DFT-PBEsol run on TiGe₂TaO₆ (Fm-3m), at 8 GPa finished: mean atomic volume = 11.6 Å³/atom
DFT (LDA) run on Ge (Fm-3m), at 1.5 GPa finished: mean atomic volume = 17.8 Å³/atom; vs experiment: Ge (Fd-3m) at ambient pressure: volume = 22.64 Å³/atom (298 K, diffraction)
DFT-PBEsol run on Fe₂OS (P-6m2), at 10 GPa finished: magnetic moment = 0.67 Bohr magnetons per atom
MACE-MPA-0 (machine-learned potential) run on IrSe2 (P-3m1) (remark: doubtful: it includes the strain energy of another functional's geometry) finished: E_form = -0.26 eV/atom
rev-vdW-DF2 run on Bi2O3 (Fd-3m), +0.5% biaxial strain in the (111) plane finished: elastic strain energy = 0.074 meV atom⁻¹, ⟨σ_∥⟩ (tension positive) = 0.362 GPa
Stillinger-Weber (force field) run on ordered Cd₀.₂₅Zn₀.₇₅S₀.₅Te₀.₅ (Cmm2), uniaxial [001] strain of +1% finished: mean atomic volume = 25.4 Å³/atom
PET-OMAD-S (machine-learned potential) run on Zr₆CN₃ (R3) finished: wavenumber of the lowest-lying optical phonon at the Brillouin zone centre (negative if imaginary) = 143.0 cm-1
DFT-PBE run on Hf4AlGeC2 (P-6m2) finished: density of states N(E) averaged over approximately E_F ± 0.2 eV = 0.350 states/eV per atom
PET-OMat-S (machine-learned potential) run on La₂CoO₄ (I4/mmm) (remark: without LO-TO splitting) finished: top zone-centre optical mode = 648 cm-1
SCAN run on ordered BiIn₀.₅Ga₀.₅O₃ (P-6m2), at 1.5 GPa finished: electron effective mass = 0.38 m_e
WC run on ordered HgS₀.₅Se₀.₅ (R-3m), at the lattice parameters of Pb₂SSe finished: computed band-gap energy = 0.00 eV
PBE+D3(BJ) run on ordered ZrW₀.₅Mo₀.₅S₄ (Pm), +1% biaxial strain parallel to (001) finished: longest center-to-vertex distance in the Zr coordination polyhedron = 2.611 Å, strain component in the direction normal to (001) = -0.503 %
DFT (LDA) run on purple plague (AuAl2) (Fm-3m), at 4 GPa finished: density of states N(E) averaged over approximately E_F ± 0.2 eV = 0.298 states/eV per atom, average Fermi velocity = 10.93 10⁵ m/s
DFT-PBEsol run on BaCaNb2O6 (P4/mmm), +1.5% biaxial strain in the (110) plane finished: lattice parameter along the a axis = 4.036 Å, lattice parameter c = 8.176 Å, crystallographic density D_x = 5.729 g/cm^3, mean NN distance = 2.176 Å, minimum distance from Ca to its nearest neighbors = 2.809 Å, longest center-to-vertex distance in the Ca coordination polyhedron = 2.894 Å
DFT-PBE run on GeSiO₃ (Amm2) finished: E_form = -1.87 eV/atom
DFT-PBE run on ordered PbHf₀.₅Ti₀.₅Se₃ (Pmm2) finished: mean atomic volume = 30.1 Å³/atom